Experimentally, unstrained GaI3O9 (P63) has a volume of 14.56 Å³/atom (290 K, diffraction). At the CHGNet 0.3.0 (machine-learned potential) level, GaI₃O₉ (P6₃) (+3.6% biaxial strain in the (0001) plane) shows a volume of 15.8 Å³/atom.

Experimentally, InS (Pnnm) at ambient pressure has a band gap of 1.9 eV (single crystal, 300 K, optical measurements). At the PBEsol level, InS (Fm3̄m) (at 1 GPa) shows a calculated band gap of 0.00 eV.

According to revPBE, WRe3 (Pmma) has a density of states within about 0.2 eV of the Fermi level of 0.829 states/eV per atom.

At the PBEsol level, NbMoCo₄ (F4̄3m) (+3% uniaxial strain along [111], other dimensions held) shows a calculated band gap of 0.00 eV.

At the PBE level, GaHg (P213) shows a density of 9.651 g/cm³, a mean distance to the nearest neighbour of 2.975 Å, a lattice constant a of 5.709 Å and a mean distance from the Ga site to its 7 nearest neighbours of 3.052 Å.

In the lab, NbN (P63/mmc) shows a = 2.968, c = 5.535 Å (δ', anti-NiAs type, nominal formula, NbNx). In the lab, NbN (δ, cubic, Fm-3m) shows a density of 8.3 g/cm³. According to PBEsol, δ′-NbN (P63/mmc) has a density of 8.360 g/cm³, a mean distance to the nearest neighbour of 2.219 Å, a lattice constant a of 2.906 Å, a lattice constant c of 5.808 Å and a mean distance from the Nb site to its 6 nearest neighbours of 2.219 Å.

According to r2SCAN, SrFe2HfO6 (R3) (+3% biaxial strain in the (0001) plane, other dimensions held) has a hole mass (harmonic mean over directions) of 2.883 m_e, a largest spin moment on one atom of 3.997 μB, an energy relative to the unstrained cell of 24.94 meV/atom and a mean in-plane stress, positive in tension of 10.83 GPa.

According to PBE+D3(BJ), CdTiO₂Cl₂ (Pmm2) has a lattice constant a of 3.395 Å, a lattice constant b of 3.757 Å, a lattice constant c of 8.537 Å, a density of 4.014 g/cm³ and a mean distance to the nearest neighbour of 2.162 Å.